| crystal | symmetry | measured | theory | remark | volume [Å³/atom] |
|---|---|---|---|---|---|
| TaTiSb | I4/mmm, #139 | - | r²SCAN+SOC | - | 19.4 |
| AlScAgLiSe4 | I-4, #82 | - | DFT-HSE06 | - | 25.5 |
| AuTiZr2 | P4/mmm, #123 | - | PET-OMAD-S (machine-learned potential) | - | 19.4 |
| LaIr2Si2 | Fmmm | LaIr2Si2 (I4/mmm): volume = 17.18 Å³/atom (diffraction) | DFT-r2SCAN | - | 17.7 |
| Ta2CuO6 | P-1, #2 | - | r²SCAN+D3(BJ)-ATM | not the ground state | 12.3 |
| ScBN2 | P3m1, #156 | - | vdW-DF3-opt2 | - | 10.1 |
| FeRuTaSc | F-43m, #216 | - | DFT-PBEsol | - | 14.8 |
| Mo2Se3Te | C2/m, #12 | - | r²SCAN+D3(BJ) | - | 21.7 |
| PdFe4Hf5 | P4/mmm, #123 | - | DFT-r2SCAN | - | 15.8 |
| AlN | P-6m2 | AlN (P63mc): volume = 10.43 Å³/atom (diffraction) | rVV10 | - | 12.9 |
| Tl3AlAu4Ti4 | P-43m, #215 | - | DFT-r2SCAN | - | 20.6 |
| LiLaCd4 | Pmma, #51 | - | PET-OMAD-S (machine-learned potential) | - | 22.3 |
| LaK3F6 | C2/m, #12 | - | SevenNet-l3i5 (machine-learned potential) | - | 21.4 |
| CrPd4 | I4/m | - | DFT-HSE06 | not the ground state | 15.1 |
| Ru8Si | C2/m | - | DFT-PBEsol | doubtful: it relaxed to a cell whose proportions differ from the given one's by over 8% | 13.3 |
| TiZrHf2Ba4S12 | I4mm, #107 | - | DFT (LDA) | - | 23.1 |
| Al2Ag2Sr | I4/mmm, #139 | - | DFT-PBEsol | - | 21.5 |
| MgScRhPt | F-43m | - | DFT-PBEsol | - | 15.7 |
| Pb3GeSe4 | C2/m, #12 | - | rVV10 | - | 31.0 |
| Zn2Cd3Te3Se2 | Cm, #8 | - | Stillinger-Weber (force field) | - | 29.1 |
| Nb2TiC | P63/mmc, #194 | - | SevenNet-0 (machine-learned potential) | - | 15.0 |
| In12Ni3Co | Amm2, #38 | - | PET-OMat-S (machine-learned potential) | - | 21.6 |
| VCsSe3 | C2221, #20 | - | MACE-MPA-0+D3(BJ) (machine-learned potential) | - | 27.9 |
| ZnMgSe2 | Cm, #8 | - | DFT-HSE06 | - | 24.6 |